DFT results

Compound; Space group; Case; Method; Result; measured
ordered Sn0.25Si0.25Ge0.5; I-42d; -1.5% (001) biaxial strain; PET-OMAD-S (machine-learned potential); "strain-induced change in total energy 3.088 meV per atom; average of the two in-plane principal stresses (tension taken as positive) -1.374 GPa"; -
Ruddlesden-Popper Sr2SnO4; I4/mmm; -0.5% biaxial strain in the (001) plane; GGA-PBEsol; "directional harmonic mean hole mass ⟨1/mh*⟩⁻¹ 1.317 m_0; strain-induced change in total energy 0.624 meV per atom; average of the two in-plane principal stresses (tension taken as positive) -1.145 GPa"; -
BN; Fmm2; uniaxially strained by -2% along [001]; HSE06@PBE; calculated bandgap 4.76 eV; unstrained BN (h-BN, P63/mmc): band gap 6.1 eV
monoclinic HfO2; -; -; HSEsol; calculated direct band gap 5.613 eV; smallest direct gap 5.61 eV (monoclinic, powder, 300 K, diffuse reflectance)
MgO3Zn2; Imm2; strained +5.4% in shear between [001] and [100]; PET-OMAD-S (machine-learned potential); "strain-induced change in total energy 6.687 meV per atom; tangential stress 3.379 GPa"; -
EuCo6Ge6; Cmcm; -; PBE+U; magnetic moment 0.53 μB/atom; -
CaCdGeP2; P63mc; +1% uniaxial strain along [11-20]; SevenNet-l3i5 (machine-learned potential); atomic volume 24.0 Å3/atom; -
LiNbO2; P63/mmc; +2% biaxial strain in the (0001) plane; PBE0@PBE; calculated direct band gap 2.958 eV; -